AlInCu$_{2}$O$_{4}$ (No. 12), ε_[010] = +1.6%, uniaxial / LDA (remark: doubtful) / harmonic average of the effective mass of holes over crystal directions 2.442 mₑ
SnAg$_{2}$Mn (No. 225) / PBE / cell volume per atom 19 Å³ per atom
Al$_{3}$PtRu$_{4}$Ti$_{2}$ (No. 160), ε_[0001] = +1.5%, uniaxial / r2SCAN / density of electronic states g(E) within roughly 0.2 eV on either side of the Fermi level 0.330 states/eV per atom / E(ε) − E(0) 2.590 meV atom⁻¹ / uniaxial tensile stress (negative in compression) 4.195 GPa
ordered Ta$_{0.25}$Nb$_{0.75}$Se$_{2}$ (No. 10) / PBE (remark: doubtful: it includes the strain energy of another functional's geometry) / enthalpy of formation -0.7 eV per atom
CdCaLi$_{4}$Si$_{2}$ (No. 166) / PBE / cell volume per atom 17 Å³ per atom
Cd$_{2}$P$_{2}$O$_{7}$ (cadmium diphosphate) (No. 12) / PBEsol / theoretical lowest direct bandgap 3.386 eV
NbTaTi$_{2}$N$_{4}$ (No. 160), +1.6% biaxial strain parallel to (0001) / PBEsol / cell volume per atom 10 Å³ per atom
ordered Ga$_{0.2}$Al$_{0.8}$Sb (No. 160) / rVV10 (remark: doubtful: it includes the strain energy of another functional's geometry) / enthalpy of formation -0.1 eV per atom
Bi$_{2}$GaTl (No. 115), in the unit cell of InGaBi$_{2}$ / LDA (remark: doubtful) / density of electronic states g(E) within roughly 0.2 eV on either side of the Fermi level 0.292 states/eV per atom
rutile-type chromium(IV) oxide, ε_[001] = +1%, uniaxial / SevenNet-0 (machine-learned potential) / cell volume per atom 10 Å³ per atom; vs measured: unstrained CrO2 (P42/mnm): volume = 9.50 Å³/atom (diffraction)
AlInC (No. 216) / PBEsol (remark: without LO-TO splitting) / highest phonon wavenumber at q = 0 (without LO–TO splitting) 221 cm⁻¹
B1 scandium monosulphide / PET-OMat-S (machine-learned potential) / cell volume per atom 18 Å³ per atom; vs measured: volume = 17.23 Å³/atom (diffraction)